DFT results

We ran r2SCAN on monoclinic Rb2CuV2O7 (Cc, #9) and found that its maximum spin magnetic moment on a single atom is 0.620 μ_B.
As measured, BaMoP2O8 (C2/m) has an ordered moment of 1.42 μB (for Mo, with a calculated covalent form factor, at 1.5 K, by neutron diffraction, on a powder). When yavapaiite-type BaMoP2O8 (under uniaxial strain of +2% in the [001] direction) is calculated with HSE06, the maximum spin magnetic moment on a single atom is 1.711 μ_B.
As measured, BiMnO3 (monoclinic perovskite, C2) has an ordered moment of 3.2 μB (for Mn, 20 K, neutron powder diffraction). We ran rev-vdW-DF2 on monoclinic BiMnO3 (bismuth manganese trioxide) (C2/m, #12) and found that its maximum spin magnetic moment on a single atom is 2.525 μ_B.
When rhombohedral Mn2HfTiO6 (R3, #146) ((0001) plane strained biaxially by +1%, remaining dimensions unchanged) is calculated with LDA, the maximum spin magnetic moment on a single atom is 4.108 μ_B, the strain energy E_s is 2.478 meV per atom and the avg. in-plane stress (+ = tension) is 4.174 GPa.
When monoclinic Mn2P2O7 (dimanganese diphosphate) (P21/c, #14) (ε_biax = +1.6% in the (001) plane) is calculated with HSE06 (remark: not the ground state), the maximum spin magnetic moment on a single atom is 4.608 μ_B.
In experiments on MgCr2O4 (Fd-3m), the ordered moment is 2.2 μB (spinel, for Cr). We ran r2SCAN on magnesiochromite (magnesium chromite) (remark: not the ground state) and found that its maximum spin magnetic moment on a single atom is 2.890 μ_B.
When CaNi4O6 (Cmcm) is calculated with r2SCAN, the maximum spin magnetic moment on a single atom is 1.370 μ_B.
We ran optB88-vdW on tetragonal Ti4Cu5Ni (P4/mmm, #123) (remark: doubtful) and found that its maximum spin magnetic moment on a single atom is 0.561 μ_B.
When cubic TlFeGeO4 (P213, #198) is calculated with r2SCAN, the maximum spin magnetic moment on a single atom is 4.040 μ_B.
When orthorhombic HfTi2TaO8 (Pmmm, #47) is calculated with revTPSS, the maximum spin magnetic moment on a single atom is 0.293 μ_B.
We ran PBE+U on MnCu2S3O9 (P-1) and found that its maximum spin magnetic moment on a single atom is 4.600 μ_B.
We ran PBEsol on orthorhombic Hf2TaTiO8 (Pmm2, #25) and found that its maximum spin magnetic moment on a single atom is 0.467 μ_B.
When monoclinic Mo2F5 (C2/c, #15) is calculated with r2SCAN (remark: not the ground state), the maximum spin magnetic moment on a single atom is 2.119 μ_B.
Measurements on NiO (R-3m) find an ordered moment of 2 μB (rhombohedral, for Ni, neutron diffraction), a shear modulus of 90.77 GPa (298 K, Voigt-Reuss-Hill average of measured pseudocubic elastic constants) and a Young's modulus of 231.9 GPa (single crystal, 298 K, Voigt-Reuss-Hill average of measured pseudocubic elastic constants). We ran PBE+U on rhombohedral NiO (nickelous oxide) (R-3m, #166) and found that its maximum spin magnetic moment on a single atom is 1.601 μ_B, its Hill-averaged shear modulus G_H is 108.6 GPa, its Young's modulus (Voigt–Reuss–Hill average) is 275.9 GPa, its elastic stiffness c11 is 342.1 GPa, its elastic stiffness c12 is 128.1 GPa and its elastic stiffness c13 is 134.3 GPa.
In experiments on unstrained MnPS3 (monoclinic layered, antiferromagnetic, C2/m), the ordered moment is 4.43 μB (for Mn, neutron powder diffraction). When MnPS3 (C2/m) (+2.25% uniaxial strain along [010], other dimensions held) is calculated with PBE0 (remark: doubtful: the result may have an error that comes from the set-up or the analysis), the maximum spin magnetic moment on a single atom is 4.437 μ_B.
We ran LDA on monoclinic MnSb2S4 (C2/m) (+0.75% biaxial strain in the (001) plane) and found that its maximum spin magnetic moment on a single atom is 4.151 μ_B.
We ran r2SCAN on rhombohedral Ag4MnNi3O8 (R-3m, #166) and found that its maximum spin magnetic moment on a single atom is 3.030 μ_B.
When SrCo3O4 (Pm-3m) is calculated with r2SCAN+rVV10, the maximum spin magnetic moment on a single atom is 2.627 μ_B.
We ran r2SCAN on O3-sodium chromium oxide (remark: not the ground state) and found that its maximum spin magnetic moment on a single atom is 2.894 μ_B.
We ran PBE+U on triclinic V4TlO8 (P1, #1) and found that its maximum spin magnetic moment on a single atom is 1.840 μ_B.
When LiFeSnO4 (C2) (on the lattice of LiFeTiO4) is calculated with PBE, the maximum spin magnetic moment on a single atom is 3.652 μ_B.
When tetragonal Hf10CoSb5 (I422, #97) is calculated with PBE, the maximum spin magnetic moment on a single atom is 0.560 μ_B.
Experiment gives Sr2Fe2O5 (Pnma) an ordered moment of 4.5 μB (for Fe, 77 K). When brownmillerite Sr2Fe2O5 (Ima2, #46) (AFM, alternating (100) planes) is calculated with PBE, the maximum spin magnetic moment on a single atom is 3.747 μ_B.
In the lab, BiFeO3 (perovskite, R3c) at ambient pressure shows an ordered moment of 3.7 μB (for Fe, neutron diffraction). When tetragonal BiFeO3 (bismuth iron oxide) (P4mm, #99) (pressure: 2 GPa) is calculated with r2SCAN, the maximum spin magnetic moment on a single atom is 3.924 μ_B.
We ran HSE06 on cubic Ba2RuTaO6 (Fm-3m, #225) and found that its maximum spin magnetic moment on a single atom is 0.780 μ_B.
We ran PBEsol on rhombohedral LiMnF3 (R-3, #148) ((11-20) plane strained biaxially by -1.5%, remaining dimensions unchanged) and found that its maximum spin magnetic moment on a single atom is 4.060 μ_B, its strain energy E_s is 2.304 meV per atom and its avg. in-plane stress (+ = tension) is -2.237 GPa.
When trigonal VMoSe3Te (P3m1, #156) is calculated with rev-vdW-DF2, the maximum spin magnetic moment on a single atom is 0.768 μ_B.
We ran mBJ on rhombohedral Li2Cr3TeO8 (R-3m, #166) (ε_biax = +0.75% in the (10-10) plane) and found that its maximum spin magnetic moment on a single atom is 2.695 μ_B.
We ran r2SCAN on Lu2Mn2Ga2O9 (Pbam) and found that its maximum spin magnetic moment on a single atom is 3.690 μ_B.
We ran PBE on orthorhombic VRuC (Pmma, #51) and found that its maximum spin magnetic moment on a single atom is 0.000 μ_B.
When cubic Sr2FeBiO6 (Fm-3m, #225) is calculated with AM05 (remark: not the ground state), the maximum spin magnetic moment on a single atom is 2.246 μ_B.
When triclinic NaLiV4O8 (P-1, #2) is calculated with PBE+U, the maximum spin magnetic moment on a single atom is 1.880 μ_B.